We ran r2SCAN meta-GGA on AlPt₂MgCa (I-4m2) and found that its volume per atom is 19.5 Å³ per atom. When ThCs₂I₆ (Fm-3m) is calculated with HSE06 hybrid DFT, the volume per atom is 51.5 Å³ per atom. We ran r²SCAN+D3(BJ) on TaZr₂Se₆ (R-3) and found that its volume per atom is 24.1 Å³ per atom. When Ag₃KRb₂C₆ (C2/m) is calculated with DFT (PBEsol), the volume per atom is 25.0 Å³ per atom. Experiment gives Ni (Fm-3m) a volume of 10.94 Å³/atom (293 K, diffraction). We ran EAM (force field) on Ni (Fm-3m) and found that its volume per atom is 10.9 Å³ per atom. We ran Stillinger-Weber (force field) on ZnHgSSe (P222₁) and found that its volume per atom is 23.9 Å³ per atom. When BaVF6 (R-3m) is calculated with MACE-MPA-0+D3(BJ) (machine-learned potential), the volume per atom is 14.8 Å³ per atom. We ran DFT (PBEsol) on RuCuAl4 (P4/nbm) and found that its volume per atom is 15.2 Å³ per atom.